First-principles data

With MACE-MPA-0 (machine-learned potential), we obtain for FeCoB2 (Cc) a transverse sound velocity v$_t$ of the polycrystalline aggregate of 4.533 km s⁻¹ and an elastic-constant Debye temperature T$_D$ of 757.8 K.
Calculations on KMo2AgC2 (P-6m2) with SevenNet-l3i5 (machine-learned potential) yield a single-crystal elastic constant C44 of 27.25 GPa.
Calculations on MnFePdPt (Pmm2) with GGA-PBEsol (remark: not the ground state) yield a net spin moment of 1.82 μB per atom.
Calculations on Fe2Ni3 (R-3m) with MACE-MPA-0 (machine-learned potential) yield a volume per atom of 11.5 Å3/atom.
With GGA-PBEsol, we obtain for Hf$_2$RuTiO$_8$ (C222) a volume per atom of 12.7 Å3/atom.
With GGA-PBE, we obtain for AuCuV$_2$Te$_4$ (P$\bar{6}$m2) a density of 6.460 g cm⁻³, an average nearest-neighbor distance ⟨d$_{NN}$⟩ of 2.596 angstrom, an a-axis lattice constant of 3.993 angstrom, a lattice constant c of 16.25 angstrom and a ⟨d$_{NN}$⟩ (Te site, 4-fold coordination) of 2.706 angstrom.
Calculations on WCrAl$_8$ (C2/m) with PET-OMat-S (machine-learned potential) yield a lowest optical phonon frequency at Γ (imaginary shown as negative) of 92.14 1/cm.
Calculations on Li$_6$NBr$_3$ (Fm$\bar{3}$m) with GW (G0W0 from PBE) yield a calculated direct band gap of 3.730 eV.
With r²SCAN, we obtain for beta-WB (Cmcm) a DOS near E$_F$ (about ±0.2 eV) of 0.371 states/eV per atom, a Fermi velocity averaged over the Fermi surface of 7.021 10⁵ m/s and a melting point of 2741 K. As measured, it has a melting point of 2665 °C (β, orthorhombic).
Calculations on Ta$_4$MoWCo$_2$ (P4/mmm) with EAM (force field) yield a volume per atom of 15.9 Å3/atom.
With PBEsol+D3(BJ), we obtain for alpha-CaF$_2$ a bulk modulus of 96 GPa. As measured, CaF2 (Fm-3m) has a bulk modulus of 81 GPa (fluorite, isothermal, diamond anvil cell XRD).
With r²SCAN+D3(BJ), we obtain for Cd$_3$Br$_4$Cl$_2$ (P$\bar{1}$) a calculated bandgap of 3.49 eV.
With GGA-PBE, we obtain for Co3TlN (Pm-3m) (no spin) (remark: doubtful) a DOS near E$_F$ (about ±0.4 eV) of 1.295 states/eV per atom.
With GGA-PBE, we obtain for ScCu$_2$GaO$_4$ (P$\bar{3}$m1) ((0001) biaxial strain, ε = +3%) a volume per atom of 12.8 Å3/atom.
With PBE0@PBE, we obtain for InGaAlP3 (Cm) (+1% uniaxial strain along [010]) a calculated direct band gap of 3.108 eV.
With GGA-PBE, we obtain for CsK$_3$ (Fm$\bar{3}$m) (remark: without LO-TO splitting) a top zone-centre optical mode of 65 1/cm.
With GGA-PBE, we obtain for TaNbN$_2$ (Imm2) (ε_[001] = +3%, uniaxial) a strain energy per atom of 15.21 meV atom⁻¹ and a σ (uniaxial, tension positive) of 15.22 GPa.
With DFT-LDA, we obtain for In$_2$PAs (P$\bar{4}$m2) a lowest optical phonon frequency at Γ (imaginary shown as negative) of 56.47 1/cm.
Calculations on Tl3SbS3 (R3m) (+1.5% uniaxial strain along [11-20]) with r²SCAN yield a lowest optical phonon frequency at Γ (imaginary shown as negative) of 29.28 1/cm, an average ε$_∞$ of 8.207 and an orientationally averaged refractive index in the long-wavelength limit of 2.865.
With GGA-PBE, we obtain for AgVO$_3$ (Fd$\bar{3}$m) a density of 5.544 g cm⁻³, an average nearest-neighbor distance ⟨d$_{NN}$⟩ of 2.011 angstrom, an a-axis lattice constant of 9.970 angstrom and a ⟨d$_{NN}$⟩ (V site, 6-fold coordination) of 1.873 angstrom. Measurements on AgVO3 (orthorhombic) find a density of 5200 kg/m³.
With MACE-MPA-0 (machine-learned potential), we obtain for LiAgBi2O6 (R32) a lowest optical phonon frequency at Γ (imaginary shown as negative) of -102.7 1/cm.
Calculations on c-ZrO$_2$ (at p = 2.5 GPa) with WC yield a hole eff. mass (directional harmonic avg.) of 0.699 m_0.
Calculations on Ba$_2$SnTiO$_6$ (P4mm) with HSE03 yield a calculated bandgap of 3.79 eV.
With GGA-PBE, we obtain for HgIn (R$\bar{3}$m) (in the TlIn lattice) a DOS near E$_F$ (about ±0.2 eV) of 0.498 states/eV per atom and a Fermi velocity averaged over the Fermi surface of 10.37 10⁵ m/s.
With GGA-PBEsol, we obtain for CsZnCl$_3$ (R$\bar{3}$m) an average electron effective mass of 0.45 m_0.
With GGA-PBEsol, we obtain for TiCl$_2$ (Fm$\bar{3}$m) a volume per atom of 19.1 Å3/atom.
With DFT-LDA, we obtain for GaGeSbSe$_4$ (I$\bar{4}$m2) (at p = 6 GPa) an a-axis lattice constant of 5.351 angstrom, a lattice constant c of 10.29 angstrom, a density of 6.534 g cm⁻³, an average nearest-neighbor distance ⟨d$_{NN}$⟩ of 2.602 angstrom, a shortest Ge–neighbor distance in the first coordination shell of 2.634 angstrom and a distance from germanium to the furthest atom in its first coordination sphere of 2.681 angstrom.
Calculations on Co$_3$Mn$_2$S$_2$ (R$\bar{3}$m) ((0001) biaxial strain, ε = -1.5%) with GGA-PBE yield a DOS near E$_F$ (about ±0.2 eV) of 0.779 states/eV per atom, a spin polarization P close to the Fermi level of 64.13 % and a largest atomic spin magnetic moment of 3.523 Bohr magnetons.
With HSE03, we obtain for FeOCl (P2/c) (-1% uniaxial strain along [100]) a largest atomic spin magnetic moment of 3.881 Bohr magnetons.
Calculations on PbHfO$_3$ (P4mm) with HSEsol yield a calculated bandgap of 3.18 eV. When PbHfO3 (perovskite, Pbam) is measured, the band gap is 3.4 eV (optical measurement).
With PET-OMAD-S (machine-learned potential), we obtain for CdPbH₄ (P4/mmm) (at 6 GPa) a volume per atom of 11.0 Å3/atom.
With PW91, we obtain for Mg4As2S (P3m1) (P3m1 order with 25% unlike pairs) a DOS near E$_F$ (about ±0.4 eV) of 0.262 states/eV per atom and an energy relative to the P$\bar{6}$m2 ordering with 100% unlike pairs of 95.44 meV atom⁻¹.